Formula, Symmetry, System, Method, Theoretical direct band gap [eV], measured
ZnCo₂S₄, Fd3̄m, "+3% uniaxial deformation along [001], cell otherwise fixed", PBEsol, 0.587, -
Ge₃Si₃N₈, Pm, -, HSE03, 4.523, -
HfTiO₄, Pmmm, [010] axis strained uniaxially by +1.5%, r2SCAN, 2.277, -
SnGe₃Si₁₂, Cm, -, GFN1-xTB (tight binding), 0.396, -
Ba2In2O5, Ima2, -1% uniaxial strain along [100], HSE06@PBE, 2.326, "Ba2In2O5 (Ima2): optical gap 2.94 eV (at an unstated temperature, by diffuse reflectance spectroscopy, on a polycrystal)"
alpha-GeTe, R3m, -, HSE06@PBE, 1.064, -
KCl, P6₃/mmc, -, GW (G₀W₀@PBE), 7.808, "KCl (NaCl structure, Fm-3m): band gap 8.5 eV (approximate value)"
β-GaS, P63/mmc, +0.75% uniaxial strain along [1-100], HSE06@PBE, 2.480, unstrained GaS (P63/mmc): smallest direct gap 3.05 eV
CaCO₃, Pnma, "(001) plane strained biaxially by +1.6%, remaining dimensions unchanged", r2SCAN, 5.482, -
LiInO₂, I4₁/amd, -3.6% biaxial strain parallel to (001), PBE, 2.662, -
LiAgIn₂S₄, I4̄, -, WC, 1.215, -
Sr₂ZrSnO₆, P4/mmm, -, HSE06@PBE, 4.770, -
W₂MoSi₆, C222, "(010) plane strained biaxially by -3.6%, remaining dimensions unchanged", HSEsol, 0.869, -
InAlS3, Cm, "-3% uniaxial strain along [010], other dimensions held", PBE+D3(BJ), 1.772, -
GeSi₃O₈, C2/m, -0.75% biaxial strain parallel to (100), HSE06@PBE, 6.078, -
Cs₂Pb₂Cl₅Br, Cmmm, -, PBEsol, 1.900, -
KSn₃P₃, Pnma, [010] axis strained uniaxially by -3.6%, HSE06@PBE, 1.896, -
HfSi₄C₅, P3m1, -, HSE06@PBE, 1.997, -
HfZr3O8, Cmmm, -, GW (G₀W₀@PBE), 4.823, -
SrSc₂HfO₆, Imm2, at a pressure of 16 GPa, B3LYP, 6.048, -
Ga₃As₂Sb, Imm2, -0.75% biaxial strain parallel to (001), HSE06@PBE, 0.831, -
Pb₃Ge₃WO₁₂, R3, -, rSCAN, 3.962, -
Mg₂Cd₃Zn₃O₈, P3m1, "+2.4% uniaxial deformation along [0001], cell otherwise fixed", PBEsol, 0.263, -
Lu₂GaScO₆, P6̄m2, [11̄00] axis strained uniaxially by +1.5%, LDA, 2.823, -
In₈Te₃Se₃S₂, P3m1, [11̄00] axis strained uniaxially by +1.2%, HSE06@PBE, 0.366, -
In₂AlN₃, P3̄m1, at a pressure of 8 GPa, LDA, 1.729, -
K₃NaTe₂O₆, P3̄, -3.6% biaxial strain parallel to (0001), HSE06, 5.018, -
TiSiC2, P-4m2, -, GW (G₀W₀@PBE), 1.186, -
La₂Y₂Sc₂O₉, P3m1, -, PBE, 2.976, -
ZnGa₂Se₄, Ama2, -, AM05, 0.958, "ZnGa2Se4 (defective stannite, I-42m): band gap 2.44 eV (single crystal, 0 K, temperature-dependent optical absorption)"
In3P2As, P3m1, -, PBEsol, 0.157, -
AlB₅As₆, Pm, -, HSEsol, 1.306, -